[DFT (r2SCAN)] SrMoO4 in Cmcm: theoretical smallest direct gap = 4.377 eV
[hybrid DFT (HSE06)] mohite (SnCu2S3), Ni at the Cu position (Ni_Cu) (site 2 of 2), 1 in 12: substitutional energy = -0.15 eV
[DFT (PBEsol)] GaIn8Ca2 in Cmmm, Cd at the In position (Cd_In) (site 3 of 3), 1 in 24: substitutional energy = 0.03 eV
[DFT (PBEsol)] Bi2Mg2Ba in I4/mmm: mean atomic volume = 31.5 Å^3/atom [experiment: Bi2Mg2Ba (P-3m1): volume = 33.63 Å³/atom (diffraction)]
[SG4] (010)-oriented PdPtBa2 surface in P21/m, 9.2 Å film: work function Φ = 2.63 eV
[hybrid DFT (HSE06)] CoCu2 in P2/m, (001) surface, 12.3 Å film (remark: doubtful: it includes the strain energy of another functional's geometry): surface energy per unit area = 1.70 J/m2
[hybrid DFT (HSE06)] D019 InNi3, Sn at the Ni position (Sn_Ni), 1 in 18 (remark: doubtful): total magnetic moment per cell = 8.268 μB
[DFT (PBEsol)] MAB phase Mo2AlB2 in Cmmm: mean atomic volume = 11.0 Å^3/atom
[HISS] Ca2Zn7Al in P-4m2: density of electronic states g(E) within roughly 0.4 eV on either side of the Fermi level = 0.363 states/eV per atom
[DFT (r2SCAN)] (110)-oriented CuIr surface in P4/nmm, 7.7 Å film: surface energy per unit area = 2.68 J/m2
[AM05] CaAlSi in I41md, Sb substituting for Si, 1 in 10 (remark: doubtful: it includes the strain energy of another functional's geometry): substitutional energy = -0.05 eV
[hybrid DFT (HSE06)] Cd2SnO4 in Pbam, neutral Ti interstitial, 28-atom cell, from the pure elements (remark: doubtful: it includes the strain energy of another functional's geometry): energy of formation = 1.72 eV